Simulation summary

EAM (force field) predicts that TaMo in Cmmm (+1.2% shear strain between [100] and [010]) has a strain-induced change in total energy of 0.786 meV atom⁻¹ and a shear stress τ of 1.262 GPa.

GGA-PBE gives BaCoSO in Cmcm (spins alternating (001) planes) a theoretical VBM–CBM gap of 0.00 eV. In experiments on BaCoSO (Cmcm), the band gap is 1.3 eV (single crystal, 295 K, optical conductivity from reflectance).

GGA-PBE predicts that Ni<sub>3</sub>B in R-3c (remark: doubtful) has an electronic DOS in a window of about ±0.2 eV centered on the Fermi energy of 0.458 states/eV per atom.

GGA-PBEsol gives Zn2SSe in R3m an isotropic shear modulus μ (Hill approximation) of 31.50 GPa, a polycrystalline Young's modulus (Hill) of 82.36 GPa and an energy per atom referenced to the Cm structure of 5.36 meV atom⁻¹.

rev-vdW-DF2 predicts that Pb3SeTe2 in P-6m2 (on the lattice of Ca3SeTe2) has an isotropic shear modulus μ (Hill approximation) of 22.62 GPa, a polycrystalline Young's modulus (Hill) of 61.17 GPa, a C<sub>11</sub> of 81.36 GPa, a C<sub>12</sub> of 58.37 GPa and a C<sub>13</sub> of 59.91 GPa.

GGA-PBE gives VTiSi<sub>4</sub> in F222 a formation enthalpy of -0.50 eV atom⁻¹.

GGA-PBE gives MnFe<sub>2</sub>Co<sub>2</sub>Ni<sub>7</sub> in Pmmm a lattice parameter a of 3.531 Å, a unit-cell parameter b of 3.591 Å, a unit-cell parameter c of 10.59 Å, a crystallographic density D<sub>x</sub> of 8.603 g/cm3 and a mean NN distance of 2.479 Å.

PBE+U predicts that Eu<sub>3</sub>Ir<sub>3</sub>Sb<sub>4</sub> in I-43d has a magnetic moment of 2.13 μB per atom.

rigid-ion Morse (force field) predicts that SnGeSi<sub>2</sub>O<sub>8</sub> in Pmmm (+2.4% uniaxial strain along [010], other dimensions held) has a strain-induced change in total energy of 8.010 meV atom⁻¹ and a uniaxial stress σ (positive in tension) of 10.77 GPa.

GFN1-xTB (tight binding) predicts that ordered Ge<sub>0.25</sub>Si<sub>0.75</sub> in Fmm2 (-1.5% uniaxial strain along [001], other dimensions held) (remark: doubtful: the gap is so narrow that the bands may be crossed or inverted) has a theoretical VBM–CBM gap of 0.09 eV.

PET-OMat-S (machine-learned potential) gives NbNi3 in Pm-3m (at 7.5 GPa) a volume of 12.1 Å^3/atom. When NbNi3 (Pmmn) at ambient pressure is measured, the volume is 12.44 Å³/atom (diffraction).

DFT-LDA predicts that Fe<sub>4</sub>C in Pm-3m (remark: doubtful) has a compression modulus of 285 GPa.

r2SCAN meta-GGA predicts that magnetite (Fe<sub>3</sub>O<sub>4</sub>) (at 2 GPa) has an electronic DOS in a window of about ±0.4 eV centered on the Fermi energy of 0.417 states/eV per atom, a near-E<sub>F</sub> spin polarization of -81.43 % and a largest single-site spin moment (m<sub>max</sub>) of 3.772 μB. In the lab, Fe3O4 (Fd-3m) at ambient pressure shows an ordered moment of 4 μB (powder, for Fe, 298 K, A (tetrahedral) site, room temperature uncertain).

r2SCAN meta-GGA gives PbZrO<sub>3</sub> in Pm-3m (at 20 GPa) a theoretical VBM–CBM gap of 2.92 eV.

DFT-LDA predicts that InAl<sub>2</sub>BP<sub>4</sub> in R3m has a crystallographic density D<sub>x</sub> of 3.323 g/cm3, a mean NN distance of 2.225 Å, a lattice parameter a of 3.751 Å, a unit-cell parameter c of 37.34 Å and an average first-shell bond length around the P site of 2.289 Å.

WC gives quadruple perovskite CaCu3Mn4O12 in Im-3 a magnetic moment of 0.45 μB per atom.

LAK gives SrPbO<sub>3</sub> in Pm-3m a compression modulus of 121 GPa.

GGA-PBEsol gives Ir<sub>2</sub>TlSn<sub>2</sub> in P-3m1 a volume of 19.9 Å^3/atom.

GGA-PBEsol predicts that ordered Hf<sub>0.5</sub>Ti<sub>0.5</sub>N in P4/mmm (on the lattice of HfZrN2) has a C<sub>13</sub> of 80.60 GPa, a C<sub>33</sub> of 387.9 GPa, a C<sub>44</sub> of 128.2 GPa, a ν<sub>VRH</sub> of 0.195, a longitudinal sound velocity v<sub>l</sub> (polycrystalline) of 6.357 km s⁻¹ and a transverse elastic wave velocity in the polycrystal of 3.914 km s⁻¹.

DFT-LDA gives AuBr in P42/ncm (+1% uniaxial strain along [100]) a volume of 25.0 Å^3/atom. Measurements on unstrained AuBr (P42/ncm) find a volume of 28.02 Å³/atom (diffraction).

DFT-LDA predicts that Ge<sub>8</sub>SSe<sub>5</sub>Te<sub>2</sub> in Pm has a harmonic average of the effective mass of holes over crystal directions of 0.370 m_0.

PBE+U gives KCoV<sub>2</sub>O<sub>7</sub> in P2/c a magnetic moment of 0.00 μB per atom.

MACE-MPA-0 (machine-learned potential) predicts that InB2P3 in Imm2 has an isotropic shear modulus μ (Hill approximation) of 44.71 GPa and a polycrystalline Young's modulus (Hill) of 116.8 GPa.

GGA-PBE predicts that Ag<sub>2</sub>CuSn in Pmn2<sub>1</sub> (-1.2% biaxial strain in the (001) plane) has an electronic DOS in a window of about ±0.2 eV centered on the Fermi energy of 0.269 states/eV per atom, a strain-induced change in total energy of 1.783 meV atom⁻¹ and a mean in-plane normal stress in the tension-positive convention of -1.147 GPa.

CHGNet 0.3.0 (machine-learned potential) predicts that Ag2 Mo1 O6 Ti1 in P4/mmm has a compression modulus of 165 GPa.

GGA-PBEsol gives Hg<sub>3</sub>SeTe<sub>2</sub> in P3m1 a formation enthalpy of -0.16 eV atom⁻¹.

PBE+U gives Na<sub>2</sub>LiCrF<sub>6</sub> in Fm-3m a largest single-site spin moment (m<sub>max</sub>) of 2.900 μB.

DFT-LDA predicts that InBAl<sub>2</sub>As<sub>4</sub> in Pm (remark: doubtful) has a conduction-band effective mass of 0.25 m_0.

RPBE predicts that In2GaAl3N6 in P31m (+2.4% uniaxial strain along [0001], other dimensions held) has a harmonic average of the effective mass of holes over crystal directions of 0.441 m_0.

MACE-MPA-0 (machine-learned potential) gives cubic SrZrO3 in Pm-3m a volume of 14.8 Å^3/atom. In experiments on SrZrO3 (Pnma), the volume is 13.79 Å³/atom (diffraction).

GGA-PBEsol predicts that tetragonal BaTiO<sub>3</sub> in P4mm (on the lattice of PbTiO3) has a softest optical mode frequency at q = 0 (negative if unstable) of 171.8 cm-1, a mean high-frequency relative permittivity of 5.968, a mean long-wavelength refractive index of 2.443 and an extraordinary minus ordinary refractive index of -0.206. In the lab, unstrained BaTiO3 (P4mm) shows an electronic permittivity of 5.8 (from n squared) and a refractive index of 2.39 (single crystal, wavelength not explicitly stated). In the lab, unstrained BaTiO3 (tetragonal, P4mm) shows a size of the birefringence of 0.072 (single crystal, at 546.1 nm).

r2SCAN meta-GGA predicts that PbSiGe<sub>2</sub> in P3m1 (-2.25% uniaxial strain along [0001]) has a volume of 25.9 Å^3/atom.